First-principles data

1. Eu₃In₂P₄ (space group Pnnm, No. 58): optB86b-vdW volume 24.4 Å³ per atom; vs expt.: volume = 25.59 Å³/atom (90 K, diffraction)
2. VOCl (space group Pmmn, No. 59): r2SCAN+D3 volume 16.2 Å³ per atom; vs expt.: volume = 16.44 Å³/atom (diffraction)
3. Mg10Si3O14(OH)4 (space group Pnn2): HSE06 volume 8.9 Å³ per atom; vs expt.: volume = 8.94 Å³/atom (diffraction)
4. Th3P4-type La₃Te₄: MS2 volume 31.5 Å³ per atom; vs expt.: volume = 31.88 Å³/atom (diffraction)
5. Mn₂Mo₃O₈ (space group P6₃mc, No. 186): r2SCAN+U volume 11.5 Å³ per atom; vs expt.: volume = 11.50 Å³/atom (diffraction)
6. YNi₂B₂C (space group I4/mmm, No. 139): r2SCAN+rVV10 volume 10.7 Å³ per atom
7. TmNi2B2C (space group I4/mmm): HSE06+D3 volume 10.1 Å³ per atom
8. Li2B4O7 (space group I41cd): SCAN volume 8.9 Å³ per atom; vs expt.: volume = 8.89 Å³/atom (diffraction)
9. LuAu₂ (space group I4/mmm, No. 139): OFR2 volume 19.4 Å³ per atom
10. LiSrAlF₆ (space group P-31c, No. 163): HSE06 volume 12.8 Å³ per atom
11. rock-salt BaO (space group Fm-3m): PBE volume 21.6 Å³ per atom
12. Ru₂VGe (space group Fm-3m, No. 225): HSE06+D3 volume 12.8 Å³ per atom
13. Eu₂O₂(SO₄) (space group C2/c, No. 15): vdW-DF3-opt2 volume 12.4 Å³ per atom; vs expt.: volume = 12.36 Å³/atom (diffraction)
14. B2 LuIr (space group Pm-3m): BEEF-vdW volume 19.2 Å³ per atom; vs expt.: volume = 18.46 Å³/atom (diffraction)
15. RbBa₂P₅O₁₅ (space group Pc, No. 7): revTPSS volume 15.5 Å³ per atom; vs expt.: volume = 14.94 Å³/atom (173 K, diffraction)
16. LiAlSi₂O₆ (space group C2/c, No. 15): rev-vdW-DF2 volume 9.9 Å³ per atom; vs expt.: volume = 9.74 Å³/atom (diffraction)
17. wurtz-stannite AgCd₂GaS₄: vdW-DF2 volume 26.1 Å³ per atom; vs expt.: volume = 23.30 Å³/atom (293 K, diffraction)
18. SrC₂-I: PBE volume 19.3 Å³ per atom; vs expt.: volume = 19.09 Å³/atom (diffraction)
19. β-SeCl₄: HSE06 (remark: it relaxed far from the starting structure) volume 36.0 Å³ per atom; vs expt.: volume = 27.18 Å³/atom (diffraction)
20. FeSiO3 (space group Pbca): LDA (remark: it relaxed far from the starting structure) volume 10.5 Å³ per atom; vs expt.: volume = 10.94 Å³/atom (diffraction)
21. body-centered cubic Li: rev-vdW-DF2 volume 20.2 Å³ per atom; vs expt.: volume = 21.61 Å³/atom (293 K, diffraction)
22. CdCl2-type NiI₂: r2SCAN+D4 volume 29.8 Å³ per atom
23. Ba₂Cu₃O₄Cl₂ (space group I4/mmm, No. 139): revPBE volume 21.0 Å³ per atom; vs expt.: volume = 19.10 Å³/atom (diffraction)
24. α-P₄S₃ (space group Pnma, No. 62): rev-vdW-DF2 volume 24.1 Å³ per atom; vs expt.: volume = 24.29 Å³/atom (diffraction)